DFT (PBEsol) predicts that CuBC4N4 in P-43m has a V/N of 15 Å³ per atom.
hybrid DFT (HSE06) predicts that Gd3GaC in Pm-3m has a V/N of 24 Å³ per atom.
PET-MAD-S 1.6 (machine-learned potential) gives Zr3InC in Pm-3m a V/N of 19 Å³ per atom.
DFT (PBEsol) gives PtAg in P-6m2 a V/N of 16 Å³ per atom.
mBEEF predicts that LaAu4Sb in F-43m has a V/N of 21 Å³ per atom.
DFT (r2SCAN) gives LaPdTe in P-6m2 a V/N of 26 Å³ per atom.
vdW-DF-C09 predicts that BaCuSn in P63/mmc has a V/N of 29 Å³ per atom.
DFT (PBEsol) gives InAl2GaAs2Sb2 in Pm (+1.5% biaxial strain parallel to (010)) a V/N of 28 Å³ per atom.
DFT (r2SCAN) gives Ga3Al3As2Sb4 in P3m1 a V/N of 27 Å³ per atom.
HSE06+D3(BJ) predicts that Bi4Se3STe2 in Pm has a V/N of 29 Å³ per atom.
DFT (PBEsol) gives NbMo2Si6 in C222 (+1% biaxial strain parallel to (001)) a V/N of 14 Å³ per atom.
DFT (r2SCAN) predicts that SrTaO3 in Imma has a V/N of 13 Å³ per atom.
hybrid DFT (HSE06) predicts that MnFe2Hf3Sb6 in P-31m has a V/N of 21 Å³ per atom.
PET-MAD-S 1.6 (machine-learned potential) gives VPtAl in F-43m a V/N of 17 Å³ per atom.
BEEF-vdW gives RuAg3 in P-6m2 (remark: doubtful) a V/N of 17 Å³ per atom.
hybrid DFT (HSE06) gives FeCr2S4 (iron thiochromite) in C2/m (at 12 GPa) a V/N of 12 Å³ per atom. When FeCr2S4 (Fd-3m) at ambient pressure is measured, the volume is 17.83 Å³/atom (diffraction).
EAM (force field) gives Ta7Pt in I4/mmm (-0.5% uniaxial strain parallel to [100]) a V/N of 18 Å³ per atom.
DFT (r2SCAN) gives In3AlAs2Sb2 in Fmm2 a V/N of 30 Å³ per atom.
GFN1-xTB (tight binding) gives Ga3AlNAs3 in Pm (+0.5% biaxial strain in the (001) plane) a V/N of 20 Å³ per atom.
PET-OMat-S (machine-learned potential) predicts that LaAuAlSi2 in I4mm has a V/N of 20 Å³ per atom.
DFT (PBEsol) gives Cd2HgSSe2 in P3m1 a V/N of 27 Å³ per atom.
DFT-LDA gives CaAg2SiSe3S in P1 (remark: doubtful: it relaxed to a cell whose proportions differ from the given one's by over 8%) a V/N of 22 Å³ per atom.
rev-vdW-DF2 predicts that HfSnS2 in R-3m has a V/N of 24 Å³ per atom.
DFT (PBEsol) predicts that Sr6Ag3Al2Sn in C2 has a V/N of 32 Å³ per atom.
r²SCAN+rVV10 predicts that Hf2Pt2Se7Te in P3m1 has a V/N of 24 Å³ per atom.
rVV10 predicts that Nb3WS8 in C2/m has a V/N of 19 Å³ per atom.
hybrid DFT (HSE06) gives NaAlAsH in P63mc a V/N of 19 Å³ per atom.
GFN1-xTB (tight binding) predicts that Ge2Si in P-3m1 has a V/N of 23 Å³ per atom.
SCAN+rVV10 predicts that MnAl (manganese aluminum) in Pm-3m (+2% biaxial strain parallel to (111)) has a V/N of 14 Å³ per atom.
r²SCAN+SOC predicts that SbGa3P3As in R3m has a V/N of 23 Å³ per atom.
PET-OMat-S (machine-learned potential) predicts that Nb2In in I4/mmm has a V/N of 20 Å³ per atom.
MS1 predicts that KNaRbIrH6 in F-43m has a V/N of 15 Å³ per atom.